Calculated properties

AgGaTe2 [I-42d] by PBE => volume 31 Å³/atom; vs experimental value: volume 29.51 Å³/atom (diffraction)
Ti4TaGa4Al [C2/m], -2% uniaxial strain along [001] by SevenNet-l3i5 (machine-learned potential) => volume 16 Å³/atom
ZrTiO4 [Cmmm] by PET-MAD-S 1.6+D3(BJ) (machine-learned potential) => volume 12 Å³/atom
Sr2MgB2O6 [C2/m], -1.5% biaxial strain in the (010) plane by PBE => volume 11 Å³/atom; vs experimental value: unstrained Sr2MgB2O6 (C2/m): volume 11.35 Å³/atom (113 K, diffraction)
alpha-quartz silicon(IV) oxide, -2% biaxial strain in the (0001) plane by non-SCC DFTB (tight binding) => volume 12 Å³/atom; vs experimental value: unstrained SiO2 (P3221): volume 12.57 Å³/atom (diffraction)
rhombohedral Ba$_{2}$BiTaO$_{6}$ by PBEsol => volume 16 Å³/atom
SrHfO3 [P4/mbm] by LDA => volume 13 Å³/atom
CaAl2Si2-type BaMg$_{2}$As$_{2}$ [P-3m1] by PBE => volume 27 Å³/atom
Ge8 S3 Se5 [C2/m], at 0.5 GPa by PBEsol => volume 20 Å³/atom
Ge1 Ru2 Si1 [P2$_{1}$], +3% uniaxial strain along [100] by MACE-MPA-0 (machine-learned potential) => volume 14 Å³/atom
As1 Ga1 In1 N1 [P3m1] by PBE => volume 20 Å³/atom
Bi1 O4 Y1 [I4$_{1}$/amd] by PBE => volume 16 Å³/atom
Al1 As3 Ga1 In1 [Imm2] by PBEsol => volume 25 Å³/atom
Al12 Cr1 Mo1 Ti2 [P4/mmm], +2.25% uniaxial strain along [100] by MACE-MPA-0 (machine-learned potential) => volume 15 Å³/atom
C1 N1 Ti2 [R-3m], +3% biaxial strain in the (0001) plane by GFN1-xTB (tight binding) => volume 10 Å³/atom
Ba2 Hf3 O9 Sr1 [P4/mmm] by MACE-MPA-0 (machine-learned potential) => volume 15 Å³/atom
Ge1 O4 Si1 [I-4], +2% uniaxial strain along [001] by PET-OMat-S (machine-learned potential) => volume 16 Å³/atom
Au1 Ge3 La2 Si3 [Amm2], at 1 GPa by MACE-MPA-0 (machine-learned potential) => volume 22 Å³/atom
Al1 In2 O6 Sc1 [Cm], -1% uniaxial strain along [100] by PBE => volume 12 Å³/atom
Al1 In1 N4 Y2 [P-4m2] by PBEsol => volume 15 Å³/atom
Ge1 Hf1 Si7 Ti7 [Pm], at 3 GPa by PBEsol => volume 15 Å³/atom
Cd6 S3 Se1 Te2 [P3m1], +1.5% uniaxial strain along [11-20] by PET-OMAD-S (machine-learned potential) => volume 28 Å³/atom
Al1 As4 Ga3 [Cm], Cm order with 46% unlike pairs by PBEsol => volume 23 Å³/atom
Al6 Cu1 Ir1 [P-6m2] by r2SCAN => volume 15 Å³/atom